First-principles data

When BaZnAsF (P4/nmm) is measured, the bulk modulus is 56 GPa (powder, synchrotron XRD in a diamond anvil cell to 17.5 GPa). At the HSE06 level, BaZnAsF (space group P4/nmm) shows a bulk modulus in HSE06 of 52 GPa, a shear modulus in HSE06 of 31 GPa and a Young's modulus in HSE06 of 78 GPa.

At the HSE06 level, Ga2AlN3 (space group Imm2) shows a bulk modulus in HSE06 of 203 GPa, a shear modulus in HSE06 of 119 GPa and a Young's modulus in HSE06 of 299 GPa.

According to HSE06+D3, MgSb4Te7 (space group P-3m1) (remark: relaxed again to a c axis 6% shorter than its try's) has a bulk modulus in HSE06 of 46 GPa, a shear modulus in HSE06 of 28 GPa and a Young's modulus in HSE06 of 70 GPa.

At the HSE06+D3 level, Sb4AsTe7 (space group P-3m1) shows a bulk modulus in HSE06 of 52 GPa, a shear modulus in HSE06 of 19 GPa and a Young's modulus in HSE06 of 50 GPa.

At the HSE06 level, barium trisulfide (BaS3) (space group P-421m) shows a bulk modulus in HSE06 of 35 GPa, a shear modulus in HSE06 of 21 GPa and a Young's modulus in HSE06 of 53 GPa.

At the HSE06 level, ZrNbO4F (space group P2221) shows a bulk modulus in HSE06 of 150 GPa, a shear modulus in HSE06 of 68 GPa and a Young's modulus in HSE06 of 178 GPa.

According to HSE06, Na3BiO4 (space group P2/c) has a bulk modulus in HSE06 of 66 GPa, a shear modulus in HSE06 of 43 GPa and a Young's modulus in HSE06 of 106 GPa.

Experiment gives Cr2SiO4 (Fddd) a bulk modulus of 94.7 GPa (thenardite structure, high-pressure structure refinement). At the HSE06 level, chromium(II) orthosilicate (Cr2SiO4) (space group Fddd) shows a bulk modulus in HSE06 of 104 GPa, a shear modulus in HSE06 of 64 GPa and a Young's modulus in HSE06 of 159 GPa.